Simulation summary

GGA-PBEsol predicts that Mg₂Si₂PSbAs₂ (C2) ((001) plane strained biaxially by -3%) has a calculated band gap Eg of 0.67 eV.
HSE gives RbKLiP (P6₃mc) a ΔEf of -0.33 eV/atom.
HSE predicts that Cs₄AuCuAs₂ (C2/m) (at 2 gigapascals) has a calculated Eg (direct) of 1.610 eV.
GGA-PBEsol gives Zn₃Ga₂O₆ (R3m) a ΔEf of -1.65 eV/atom.
CAM-B3LYP predicts that AgGaSSe (I212121) (on the lattice of AgInSSe) has a calculated Eg (direct) of 3.918 eV. Experimentally, AgGaSSe (alloy, I-42d) has a band gap of 2.33 eV (nanostructure, UV-vis absorption edge extrapolation).
MACE-MPA-0 (machine-learned potential) gives Ti₃Nb₃Ir₂ (R32) a lowest zone-centre optic mode frequency (negative when imaginary) of 71.73 cm-1.
DFT-LDA predicts that Ti₆PtAu (Pm3̄) has a DOS near EF (about ±0.2 eV) of 1.178 states/eV per atom.
PET-MAD-S 1.6 (machine-learned potential) predicts that Ir₄Sn₇Pb (P4̄3m) has a ΔEf of -0.24 eV/atom.
r²SCAN gives MoSn₂ (I4/mcm) a mean atomic volume of 20.8 A^3/atom.
r²SCAN predicts that Rb₃YBr₆ (R3̄) (remark: without LO-TO splitting) has a maximum zone-center phonon frequency (no LO-TO splitting) of 186 cm-1.
MVS gives Au₂HgCl₂Br₂ (C2) a calculated band gap Eg of 2.16 eV.
GGA-PBEsol predicts that KNaS (P63/mmc) (remark: doubtful; without LO-TO splitting) has a maximum zone-center phonon frequency (no LO-TO splitting) of 250 cm-1.